Calculated properties

rev-vdW-DF2 gives PbSiCSn (R3m) a volume of 21 Å³ per atom. PW91 gives cubic CeMg (Pm-3m) (uniaxially strained by +1.6% along [001]) a volume of 28 Å³ per atom. Experimentally, unstrained CeMg (Pm-3m) has a volume of 29.61 Å³/atom (diffraction). DFT-LDA gives monoclinic Sn2S3Se (Cm) (3 GPa) a volume of 21 Å³ per atom. r2SCAN meta-GGA predicts that tetragonal Co4Hf4Si7 (I4/mmm) (biaxial ε_∥ = -3%, (001) plane) has a volume of 13 Å³ per atom. DFT (PBEsol) predicts that orthorhombic HfZrNb2O8 (Pmm2) (biaxial ε_∥ = +1%, (001) plane) has a volume of 11 Å³ per atom. PET-MAD-S 1.6 (machine-learned potential) predicts that monoclinic Ag2PbSnS4 (C2/m) (uniaxially strained by +1.6% along [100]) has a volume of 21 Å³ per atom. DFT (PBEsol) predicts that L12 Pd3Fe (Pm-3m) has a volume of 14 Å³ per atom. r2SCAN meta-GGA predicts that monoclinic ScAl3N4 (Cm) has a volume of 11 Å³ per atom. SevenNet-0 (machine-learned potential) predicts that hexagonal K3Br2I (P-6m2) has a volume of 42 Å³ per atom. LDA+U gives cubic MgIn3 (Pm-3m) a volume of 23 Å³ per atom. vdW-DF-C09 gives cubic perovskite CsCdCl3 a volume of 28 Å³ per atom. Measurements on CsCdCl3 (Pm-3m) find a volume of 28.12 Å³/atom (diffraction). PET-OMat-S (machine-learned potential) gives tetragonal IrRh2Al (P4/mmm) a volume of 14 Å³ per atom. PBE+U gives hexagonal ScMn3ZnO8 (P63mc) a volume of 11 Å³ per atom. GFN1-xTB (tight binding) predicts that rhombohedral Co3NiSi4 (R3) (biaxial ε_∥ = +1%, (11-20) plane) has a volume of 12 Å³ per atom. MACE-MPA-0 (machine-learned potential) predicts that tetragonal Sr2RuFeO6 (P4/mmm) (uniaxially strained by +1.5% along [110]) has a volume of 13 Å³ per atom. DFT-LDA predicts that rhombohedral YSc3Ga3N7 (R3m) has a volume of 11 Å³ per atom. MACE-MPA-0 (machine-learned potential) predicts that monoclinic ZrNbO4 (P21/m) (6 GPa) has a volume of 11 Å³ per atom. DFT (PBE) gives cubic HfIn (Pm-3m) a volume of 22 Å³ per atom. DFT (PBEsol) predicts that monoclinic TaNbBi2 (C2) has a volume of 23 Å³ per atom. CHGNet 0.3.0 (machine-learned potential) gives CsMnI3 (P63/mmc) (-2.4% biaxial strain in the (0001) plane) a volume of 41 Å³ per atom. When unstrained CsMnI3 (P63/mmc) is measured, the volume is 40.42 Å³/atom (diffraction). LAK predicts that tetragonal InGaPAs (P-4m2) (biaxial ε_∥ = +1.5%, (001) plane) has a volume of 26 Å³ per atom. DFT (PBEsol) predicts that calcite-type VBO3 has a volume of 9 Å³ per atom. In experiments on it, the volume is 8.64 Å³/atom (diffraction). r2SCAN+D3(BJ) predicts that Hf4N3 (I4/mmm) has a volume of 13 Å³ per atom. PET-MAD-S 1.6 (machine-learned potential) gives In2Al3NP4 (R3m) a volume of 20 Å³ per atom. DFT (PBEsol) predicts that NbMoN2 (P-3m1) (+1% biaxial strain in the (11-20) plane) has a volume of 10 Å³ per atom. TPSS predicts that cubic MgPtAgGa (F-43m) (2 GPa) has a volume of 16 Å³ per atom. MACE-MPA-0 (machine-learned potential) gives Ba2RuSnO6 (P4/mmm) a volume of 14 Å³ per atom. DFT (PBEsol) gives monoclinic Li4InVO6 (Cm) (biaxial ε_∥ = +0.5%, (001) plane) a volume of 12 Å³ per atom. MACE-MPA-0 (machine-learned potential) gives orthorhombic Ba2CaHf3O9 (Amm2) a volume of 15 Å³ per atom. r2SCAN+D3(BJ) predicts that monoclinic Mo4SSe7 (Pm) (biaxial ε_∥ = +1.5%, (001) plane) has a volume of 21 Å³ per atom. WC predicts that hexagonal Ni4CdGe (P-6m2) has a volume of 12 Å³ per atom. PBEsol+D3 gives trigonal Cu2InAlSe4 (P-3m1) a volume of 23 Å³ per atom.